Calculations on BaSrPb2O6 (space group Imm2) with r2SCAN yield a mass density of 7.929 g/cc, a mean nearest-neighbour distance of 2.254 Å, a lattice constant a of 6.006 Å, a lattice constant b of 8.463 Å, a cell parameter along the c axis of 6.059 Å and a mean separation ⟨d⟩ between barium and its 5 closest neighbors of 2.744 Å.
With PBEsol, we obtain for monoclinic PdCdHgAl (space group Pm) a mass density of 10.07 g/cc, a mean nearest-neighbour distance of 2.639 Å, a lattice constant a of 6.655 Å, a lattice constant b of 3.234 Å, a cell parameter along the c axis of 6.873 Å and a β (conventional cell) of 95.56 degrees.
With PBEsol, we obtain for orthorhombic silver(I) tetrafluoroborate (AgBF4) (space group Cmcm) a mass density of 3.991 g/cc, a mean nearest-neighbour distance of 1.589 Å, a lattice constant a of 7.033 Å, a lattice constant b of 6.359 Å, a cell parameter along the c axis of 7.244 Å and a mean separation ⟨d⟩ between silver and its 8 closest neighbors of 2.560 Å.
Calculations on cubic Eu4SeS3 (space group Pm-3m) with PBEsol yield a mass density of 6.729 g/cc, a mean nearest-neighbour distance of 2.891 Å, a lattice constant a of 5.781 Å, a mean separation ⟨d⟩ between sulfur and its 6 closest neighbors of 2.891 Å and a mean separation ⟨d⟩ between selenium and its 6 closest neighbors of 2.891 Å.
With PBEsol, we obtain for hexagonal TaNbCr4 (space group P63mc) a mass density of 9.880 g/cc, a mean nearest-neighbour distance of 2.538 Å, a lattice constant a of 4.842 Å, a cell parameter along the c axis of 7.978 Å, a mean separation ⟨d⟩ between tantalum and its 16 closest neighbors of 2.877 Å and a mean separation ⟨d⟩ between niobium and its 16 closest neighbors of 2.877 Å.
With PBEsol, we obtain for CsRb7O4 (space group R3m) a mass density of 3.599 g/cc, a mean nearest-neighbour distance of 2.736 Å, a lattice constant a of 8.373 Å, a cell parameter along the c axis of 18.12 Å, a mean separation ⟨d⟩ between cesium and its 3 closest neighbors of 2.813 Å and a mean separation ⟨d⟩ between rubidium and its 3 closest neighbors of 2.736 Å.
With PBEsol, we obtain for cubic Mg4SO3 (space group Pm-3m) a mass density of 3.157 g/cc, a mean nearest-neighbour distance of 2.267 Å, a lattice constant a of 4.535 Å, a mean separation ⟨d⟩ between oxygen and its 6 closest neighbors of 2.267 Å and a mean separation ⟨d⟩ between sulfur and its 6 closest neighbors of 2.267 Å.
With PBEsol, we obtain for tetragonal hafnium titanate (HfTiO4) (space group I41/a) a mass density of 7.705 g/cc, a mean nearest-neighbour distance of 1.893 Å, a lattice constant a of 4.924 Å, a cell parameter along the c axis of 10.32 Å, a mean separation ⟨d⟩ between hafnium and its 4 closest neighbors of 2.121 Å and a mean separation ⟨d⟩ between titanium and its 4 closest neighbors of 1.847 Å. Experimentally, HfTiO4 (Pbcn) has a density of 7.21 g/cm³.
With PBEsol, we obtain for Ni2MnAl (space group P4/mmm) a mass density of 7.090 g/cc, a mean nearest-neighbour distance of 2.504 Å, a mean separation ⟨d⟩ between aluminum and its 8 closest neighbors of 2.504 Å and a mean separation ⟨d⟩ between manganese and its 8 closest neighbors of 2.504 Å.
Calculations on triclinic BaPb2As2O8 (space group P1) with PBEsol yield a mass density of 6.947 g/cc, a mean nearest-neighbour distance of 1.886 Å, a lattice constant a of 5.605 Å, a lattice constant b of 5.768 Å, a cell parameter along the c axis of 7.615 Å and a mean separation ⟨d⟩ between lead and its 5 closest neighbors of 2.559 Å.
With PBEsol, we obtain for MgCdInGa3O8 (space group R3m) a mass density of 6.028 g/cc, a mean nearest-neighbour distance of 2.023 Å, a lattice constant a of 6.057 Å, a cell parameter along the c axis of 15.31 Å, a mean separation ⟨d⟩ between magnesium and its 4 closest neighbors of 2.038 Å and a mean separation ⟨d⟩ between cadmium and its 4 closest neighbors of 2.128 Å.
Calculations on monoclinic Sn4S6TeSe (space group Pm) with PBE+D3(BJ) yield a mass density of 4.985 g/cc, a mean nearest-neighbour distance of 2.625 Å, a lattice constant a of 6.496 Å, a lattice constant b of 3.703 Å, a cell parameter along the c axis of 12.10 Å and a β (conventional cell) of 90.26 degrees.
With r2SCAN, we obtain for monoclinic Mg3Zn3S2Se3Te (space group Pm) a mass density of 3.982 g/cc, a mean nearest-neighbour distance of 2.444 Å, a lattice constant a of 7.102 Å, a lattice constant b of 4.087 Å, a cell parameter along the c axis of 10.02 Å and a β (conventional cell) of 90.32 degrees.
Calculations on tetragonal zirconium titanate (ZrTiO4) (space group I-4m2) with PBE yield a mass density of 4.289 g/cc, a mean nearest-neighbour distance of 1.997 Å, a mean separation ⟨d⟩ between titanium and its 6 closest neighbors of 1.991 Å and a mean separation ⟨d⟩ between zirconium and its 6 closest neighbors of 2.090 Å. In experiments on ZrTiO4 (orthorhombic, Pbcn), the density is 5.06 g/cm³.
With r2SCAN, we obtain for monoclinic dipotassium tungstate (K2WO4) (space group C2/m) a mass density of 4.221 g/cc, a mean nearest-neighbour distance of 2.044 Å, a lattice constant a of 12.40 Å, a lattice constant b of 6.093 Å, a cell parameter along the c axis of 7.541 Å and a β (conventional cell) of 115.7 degrees. Measurements on it find a density of 4.208 g/cm³ (monoclinic) and a = 12.39, b = 6.105, c = 7.56 Å (crystal structure determination, on the paper's own axes).
Calculations on rhombohedral TiInO3 (space group R3c) with PBE yield a mass density of 5.813 g/cc, a mean nearest-neighbour distance of 1.988 Å, a lattice constant a of 5.523 Å, a cell parameter along the c axis of 13.67 Å, a mean separation ⟨d⟩ between titanium and its 6 closest neighbors of 2.026 Å and a mean separation ⟨d⟩ between indium and its 6 closest neighbors of 2.394 Å.
With PBE+D3(BJ), we obtain for monoclinic Sb2InGaSe4Te2 (space group Cm) a mass density of 6.300 g/cc, a mean nearest-neighbour distance of 2.797 Å, a lattice constant a of 18.93 Å, a lattice constant b of 4.013 Å, a cell parameter along the c axis of 6.984 Å and a β (conventional cell) of 96.88 degrees.
With PBE, we obtain for orthorhombic HfIr3Co2RhAs4 (space group Amm2) a mass density of 12.79 g/cc, a mean nearest-neighbour distance of 2.459 Å, a lattice constant a of 3.689 Å, a lattice constant b of 7.241 Å, a cell parameter along the c axis of 12.40 Å and a mean separation ⟨d⟩ between rhodium and its 2 closest neighbors of 2.353 Å.
Calculations on PtPd3Si3Ge (space group Cc) with r2SCAN yield a mass density of 9.160 g/cc, a mean nearest-neighbour distance of 2.441 Å, a lattice constant a of 7.074 Å, a lattice constant b of 12.21 Å, a cell parameter along the c axis of 5.633 Å and a β (conventional cell) of 90.22 degrees.
With PBEsol, we obtain for monoclinic Ga2Te2Se (space group Cc) a mass density of 5.435 g/cc, a mean nearest-neighbour distance of 2.483 Å, a lattice constant a of 12.20 Å, a lattice constant b of 7.011 Å, a cell parameter along the c axis of 7.887 Å and a β (conventional cell) of 120.9 degrees.
With PBEsol, we obtain for HfZnGa (space group P-62m) a mass density of 10.55 g/cc, a mean nearest-neighbour distance of 2.629 Å, a lattice constant a of 7.296 Å, a cell parameter along the c axis of 3.211 Å and a mean separation ⟨d⟩ between zinc and its 9 closest neighbors of 2.722 Å.
Calculations on hexagonal NdMn6Si6 (space group P6/mmm) with PBE (remark: doubtful) yield a mass density of 6.113 g/cc, a mean nearest-neighbour distance of 2.459 Å, a lattice constant a of 5.045 Å, a cell parameter along the c axis of 7.918 Å and a mean separation ⟨d⟩ between silicon and its 6 closest neighbors of 2.503 Å.
With PBEsol, we obtain for rhombohedral Al2InGaO6 (space group R3) a mass density of 5.720 g/cc, a mean nearest-neighbour distance of 1.911 Å, a lattice constant a of 5.022 Å, a cell parameter along the c axis of 13.34 Å, a mean separation ⟨d⟩ between indium and its 6 closest neighbors of 2.180 Å and a mean separation ⟨d⟩ between aluminum and its 6 closest neighbors of 1.935 Å.
Calculations on rhombohedral Sc2AlGaO6 (space group R3) with PBEsol yield a mass density of 4.600 g/cc, a mean nearest-neighbour distance of 1.938 Å, a lattice constant a of 5.123 Å, a cell parameter along the c axis of 13.47 Å and a mean separation ⟨d⟩ between scandium and its 6 closest neighbors of 2.118 Å.